Computed values

DFT-LDA gives monoclinic Hf1 Pt1 Se2 Te2 (Pm) a volume of 23.7 Å^3/atom. BLYP gives ZrNi2Si2 (I4/mmm) (+1.5% uniaxial strain along [001]) a volume of 14.5 Å^3/atom. As measured, unstrained ZrNi2Si2 (I4/mmm) has a volume of 13.61 Å³/atom (diffraction). HSE gives trigonal Co2 P2 Ta1 (P-3m1) a volume of 12.7 Å^3/atom. GGA-PBEsol gives hexagonal PdTe (+0.5% biaxial strain in the (0001) plane) a volume of 21.1 Å^3/atom. Measurements on unstrained PdTe (P63/mmc) find a volume of 21.17 Å³/atom (diffraction). HSE gives rhombohedral C4 Ru3 W1 (R3m) a volume of 11.4 Å^3/atom. DFT-LDA gives CF$_4$ phase II (at 1 GPa) (remark: doubtful: the pseudopotential, basis or grid may have caused an error) a volume of 10.2 Å^3/atom. As measured, CF4 (C2/c) at ambient pressure has a volume of 13.32 Å³/atom (diffraction). r²SCAN predicts that Zr3Ni2Ga (P4/mmm) has a volume of 17.1 Å^3/atom. HSE gives tetragonal Al1 Mg1 Pt2 Sc1 (I-4m2) a volume of 17.9 Å^3/atom. GGA-PBEsol predicts that hexagonal N1 Sc1 Ti1 (P-6m2) has a volume of 13.5 Å^3/atom. MS-B86bl predicts that MoTaW4 (Cmmm) has a volume of 16.0 Å^3/atom. PET-OMat-S (machine-learned potential) gives orthorhombic Cd1 Hg3 S3 Te1 (Pmn2$_1$) a volume of 29.1 Å^3/atom. MACE-MPA-0 (machine-learned potential) gives BaCa2LaAu (P4/mmm) a volume of 41.3 Å^3/atom. HSE predicts that Si5C3Ge2 (I-4m2) has a volume of 13.9 Å^3/atom. PET-OMat-S (machine-learned potential) gives cubic B3 Ba4 N6 Na1 (Im-3m) a volume of 18.2 Å^3/atom. Experiment gives B3 Ba4 N6 Na1 (Im-3m) a volume of 17.72 Å³/atom (diffraction). r²SCAN predicts that eta-Ti$_3$N$_2$ (at 5 GPa) has a volume of 10.9 Å^3/atom. SevenNet-0+D3(BJ) (machine-learned potential) gives trigonal Br1 O6 Pd1 Rb1 (P312) a volume of 16.1 Å^3/atom. r²SCAN gives tetragonal Ba2 O1 Sn1 Sr1 (P4/mmm) a volume of 31.0 Å^3/atom. MACE-MPA-0 (machine-learned potential) predicts that rhombohedral S1 Se1 Sn4 Te2 (R3m) has a volume of 29.4 Å^3/atom. PET-MAD-S 1.6 (machine-learned potential) gives Ba4Cd2Sb3P (Cm) a volume of 36.0 Å^3/atom. rVV10+SOC predicts that orthorhombic Cd1 Pb2 S3 (Immm) has a volume of 25.2 Å^3/atom. r²SCAN gives tetragonal Fe2 Nb1 Pd1 Ti2 (I4/mmm) a volume of 14.0 Å^3/atom. HISS predicts that rhombohedral As1 Ga1 In3 Sb3 (R3m) has a volume of 31.2 Å^3/atom. GGA-PBEsol gives tetragonal Au1 Cd1 Ni2 (P4/mmm) a volume of 13.9 Å^3/atom. GGA-PBEsol predicts that tetragonal Hf1 N1 Nb2 (P4/nmm) has a volume of 14.7 Å^3/atom. DFT-LDA predicts that monoclinic Ca1 Mg3 Se4 (Cm) (at 2 GPa) has a volume of 24.3 Å^3/atom. GGA-PBEsol gives chalcostibite CuSbS$_2$ (-2.4% biaxial strain in the (001) plane) a volume of 19.5 Å^3/atom. Measurements on unstrained CuSbS2 (Pnma) find a volume of 20.70 Å³/atom (diffraction). HISS gives ScV3O6 (R3) a volume of 10.4 Å^3/atom. GFN1-xTB (tight binding) gives SnGe4 (Imma) (+1.2% biaxial strain in the (100) plane) a volume of 26.0 Å^3/atom. r²SCAN gives monoclinic Cd6 S1 Se1 Te4 (C2) a volume of 28.9 Å^3/atom. DFT-LDA predicts that orthorhombic Pb2 Se2 Sn1 Te1 (Immm) has a volume of 28.2 Å^3/atom. GGA-PBEsol predicts that tetragonal Ag1 Cu1 Zn4 (P4/mmm) has a volume of 16.3 Å^3/atom. HSE predicts that orthorhombic Cd1 Mg2 Te4 Zn1 (Pmm2) has a volume of 32.9 Å^3/atom.